| Crystal | Symmetry | System | Theory | Volume per atom [Å³/atom] | observed |
|---|---|---|---|---|---|
| zirconium dialuminide (ZrAl2) | P6/mmm | - | LDA | 17 | - |
| magnesium metagermanate (MgGeO3) | I4/mcm | pressure: 7.5 GPa | PBE | 10 | MgGeO3 (C2/c) at ambient pressure: volume = 10.88 Å³/atom (293 K, diffraction) |
| Fe3Ni2 intermetallic | P4/mmm | - | EAM (force field) | 11 | - |
| niobium(V) oxide (Nb2O5) | P2/m | - | r2SCAN | 14 | Nb2O5 (C2/c): volume = 11.91 Å³/atom (diffraction) |
| ZnNa2Si2O6 | Fdd2 | - | PET-OMat-S+D3(BJ) (machine-learned potential) | 13 | volume = 12.87 Å³/atom (diffraction) |
| breithauptite (nickel antimonide) | P63/mmc | (0001) in-plane biaxial strain of +1% | PBEsol | 17 | unstrained NiSb (P63/mmc): volume = 17.22 Å³/atom (diffraction) |
| aluminum diboride (AlB2) | P6/mmm | - | SevenNet-0 (machine-learned potential) | 9 | - |
| cubic potassium fluorosilicate | - | (001) in-plane biaxial strain of +2% | r2SCAN | 15 | unstrained K2SiF6 (Fm-3m): volume = 14.99 Å³/atom (diffraction) |